Computed values

Task: estimate the rev-vdW-DF2 result for PbGeS2 (Pmc21).
Answer: unit cell dimension a 3.924 angstrom, b lattice parameter 4.275 angstrom, length of lattice vector c 11.12 angstrom, density ρ 6.123 g/cm³, nearest-neighbor distance averaged over all atoms 2.510 angstrom and d_min(S–first shell) 2.360 angstrom

Q: What does DFT (PBEsol) give for orthorhombic ordered PtGe0.25Si0.75 (Pmn21, #31) (+1.2% biaxial strain in the (010) plane)?
A: The unit cell dimension a is 7.352 angstrom, the b lattice parameter is 5.884 angstrom, the length of lattice vector c is 5.697 angstrom, the density ρ is 12.63 g/cm³, the nearest-neighbor distance averaged over all atoms is 2.428 angstrom and the d_min(Ge–first shell) is 2.497 angstrom.

Q: What does PBE+D3(BJ) give for hexagonal PbHgSeTe (P63mc, #186)?
A: The unit cell dimension a is 4.396 angstrom, the length of lattice vector c is 16.79 angstrom, the density ρ is 7.264 g/cm³, the nearest-neighbor distance averaged over all atoms is 2.810 angstrom, the d_min(Se–first shell) is 2.610 angstrom and the d_max from Se to its first coordination shell is 2.610 angstrom.

Task: estimate the DFT (PBE) result for Zr2Nb3CN4 (Immm) (-3% biaxial strain in the (001) plane).
Answer: unit cell dimension a 3.094 angstrom, b lattice parameter 4.345 angstrom, length of lattice vector c 16.56 angstrom, density ρ 7.893 g/cm³, nearest-neighbor distance averaged over all atoms 2.175 angstrom and d_min(Zr–first shell) 2.174 angstrom

Task: estimate the DFT (PBEsol) result for orthorhombic Ag6SnSb (Pmm2, #25) (+3% biaxial strain in the (001) plane).
Answer: unit cell dimension a 4.891 angstrom, b lattice parameter 6.137 angstrom, length of lattice vector c 5.017 angstrom, density ρ 9.789 g/cm³, nearest-neighbor distance averaged over all atoms 2.898 angstrom and d_min(Ag–first shell) 2.891 angstrom

Task: estimate the DFT (PBEsol) result for monoclinic Ge2Bi2SeSTe3 (Cm, #8) (at 4 GPa).
Answer: unit cell dimension a 12.91 angstrom, b lattice parameter 5.767 angstrom, length of lattice vector c 9.025 angstrom, density ρ 7.368 g/cm³, nearest-neighbor distance averaged over all atoms 2.702 angstrom and d_min(Ge–first shell) 2.400 angstrom

Task: estimate the DFT-LDA result for Ga5P2As3 (I-4m2) (-1.6% biaxial strain in the (001) plane).
Answer: unit cell dimension a 3.846 angstrom, length of lattice vector c 27.97 angstrom, density ρ 5.099 g/cm³, nearest-neighbor distance averaged over all atoms 2.366 angstrom, d_min(P–first shell) 2.343 angstrom and d_max from P to its first coordination shell 2.343 angstrom

Q: What does DFT-LDA give for Hf3ZrO8 (C2/m)?
A: The unit cell dimension a is 9.574 angstrom, the b lattice parameter is 6.385 angstrom, the length of lattice vector c is 4.787 angstrom, the density ρ is 8.565 g/cm³, the nearest-neighbor distance averaged over all atoms is 2.063 angstrom and the angle between the a and c axes of the conventional cell is 90.06 degrees.

Q: What does r2SCAN meta-GGA give for trigonal TaRuN2 (P3m1, #156) (at 10 GPa)?
A: The unit cell dimension a is 2.924 angstrom, the length of lattice vector c is 11.12 angstrom, the density ρ is 12.51 g/cm³, the nearest-neighbor distance averaged over all atoms is 2.099 angstrom and the Ta-site bond length averaged over the 6 nearest neighbours is 2.154 angstrom.

Q: What does DFT (PBE) give for gamma-Li3AsO4 (Pnma)?
A: The unit cell dimension a is 10.89 angstrom, the b lattice parameter is 6.343 angstrom, the length of lattice vector c is 5.146 angstrom, the density ρ is 2.984 g/cm³, the nearest-neighbor distance averaged over all atoms is 1.813 angstrom and the d_min(As–first shell) is 1.719 angstrom.
When it is measured, a = 10.76 Å (X-ray powder diffraction, on the paper's own axes) and the density is 3.07 g/cm³ (orthorhombic).

Q: What does DFT (PBE) give for monoclinic CoNi3Si4 (Pm, #6) (at 8 GPa)?
A: The unit cell dimension a is 5.222 angstrom, the b lattice parameter is 3.120 angstrom, the length of lattice vector c is 5.691 angstrom, the density ρ is 6.221 g/cm³, the nearest-neighbor distance averaged over all atoms is 2.259 angstrom and the d_min(Si–first shell) is 2.246 angstrom.

Task: estimate the DFT (PBEsol) result for trigonal Co2Cu (P-3m1, #164).
Answer: unit cell dimension a 2.461 angstrom, length of lattice vector c 24.43 angstrom, density ρ 9.402 g/cm³ and nearest-neighbor distance averaged over all atoms 2.435 angstrom